DFT results

compound, symmetry, case, method, remark, result, observed
orthorhombic calcium silicon nitride, -, -, r²SCAN+D4, -, ΔHf -1.49 eV/atom, -
chalcopyrite CuGaSe2, I-42d, -, hybrid DFT (HSE06), -, ΔHf -0.64 eV/atom, formation enthalpy = -316.6 kJ/mol
Ca2Ta2O7, C2, -, B3LYP, -, calculated smallest valence-to-conduction band separation at the same k-point 5.23 eV, -
BaZnF4, Cmc21, -, "B3LYP, Reuss's bound, as under hydrostatic pressure", -, bulk modulus K 56 GPa, -
cubic barium titanate, "Pm-3m, No. 221", -, SCAN, -, cell volume per atom 12.7 Å³ per atom, volume = 12.86 Å³/atom (diffraction)
Ba2SmInSe5, Cmc21, -, rev-vdW-DF2, 4f levels left out, calculated energy band gap 0.96 eV, -
Ti2Ga intermetallic, "P63/mmc, No. 194", -, "PET-OMat (a learned potential that was trained on PBE), at its own relaxed structure and not DFT's", -, ΔHf -0.41 eV/atom, "formation enthalpy = -117 kJ/mol, or -0.404 eV per atom (give or take 0.015, by high-temperature direct synthesis calorimetry)"
green phase Er211, -, -, revPBE+D3, -, static dielectric constant κ 20.1, "static permittivity = 13.5 (ceramic, at 11 GHz)"
kagome Fe3Sn2, -, -, DFT-PBE, -, cell volume per atom 16.2 Å³ per atom, -
cesium thulium cadmium telluride CsTmCdTe3, "Cmcm, No. 63", structure relaxed with r2SCAN+rVV10, PBE0, 4f levels left out, calculated smallest valence-to-conduction band separation at the same k-point 2.92 eV, band gap = 2.01 eV (orthorhombic)
Be (beryllium), "P63/mmc, No. 194", -, MS2, -, polycrystalline shear modulus G 168 GPa; E_iso 350 GPa; polycrystalline Poisson's ratio ν 0.0403; single-crystal elastic constant C11 328 GPa; single-crystal elastic constant C12 22.4 GPa; single-crystal elastic constant C13 16.1 GPa, "shear modulus = 144.8 GPa, Young's modulus = 290 GPa (293 K), Poisson's ratio = 0.05 (isotropic), C11 = 298.2 GPa (hexagonal), C12 = 27 GPa (hexagonal, single crystal, 298 K, adiabatic), C13 = 14 GPa (single crystal, 300 K)"
Nd4InSbS9, "P43212, No. 96", -, DFT-PBEsol, -, cell volume per atom 23.2 Å³ per atom, "volume = 23.53 Å³/atom (293 K, diffraction)"
cubic boron arsenide, -, -, DFT-PBE, -, static dielectric constant κ 9.9, -
KPb2Cl5 (potassium lead chloride), "P21/c, No. 14", structure relaxed with r2SCAN+rVV10, LC-ωPBE, it relaxed far from the starting structure, calculated energy band gap 9.45 eV, band gap = 4.79 eV (monoclinic)
FeAl2O4, Fd-3m, -, revTPSS, -, cell volume per atom 9.7 Å³ per atom, volume = 9.69 Å³/atom (diffraction)
Na2Ga2GeS6, "Fdd2, No. 43", -, optB88-vdW, -, cell parameter a 12.690 Å; b lattice parameter 22.707 Å; unit cell dimension c 7.242 Å, "a = 12.405, b = 22.73, c = 7.274 Å (293 K, diffraction, on the paper's own axes)"
double perovskite cesium sodium iron chloride, -, -, DFT (LDA), the highest of several, longitudinal-optical (LO) phonon frequency at the Brillouin zone center 302 cm-1, -
orpiment (arsenic trisulfide), -, structure relaxed with r2SCAN+rVV10, G0W0 from r²SCAN, -, calculated smallest valence-to-conduction band separation at the same k-point 3.22 eV, "As2S3 (phase not stated): smallest direct gap = 2.9 eV (single crystal, optical absorption and reflectivity)"
spinel cobalt chromite, -, -, hybrid DFT (HSE06), -, cell parameter a 8.329 Å, "a = 8.33 Å (spinel, powder, formed by hydrogen reduction of Co-rich spinel, X-ray diffraction)"
Tl2Ba2CaCu2O8 (Tl-2212), "I4/mmm, No. 139", -, RPBE, -, magnetic moment per atom 0.00 μB per atom, -
alpha-Sr3(PO4)2, R-3m, -, DFT-PBEsol, -, cell parameter a 5.366 Å; unit cell dimension c 19.729 Å, "a = 5.39, c = 19.79 Å"
cotunnite-type strontium hydride, "Pnma, No. 62", -, MS2, -, ΔHf -0.66 eV/atom, formation enthalpy = -177 kJ/mol
gallium tin sulfide Ga2Sn2S5, "Pna21, No. 33", -, HSEsol, -, calculated smallest valence-to-conduction band separation at the same k-point 2.19 eV, -
Mn7SiO12, "I41/acd, No. 142", -, AM05, -, cell volume per atom 10.3 Å³ per atom, volume = 10.38 Å³/atom (diffraction)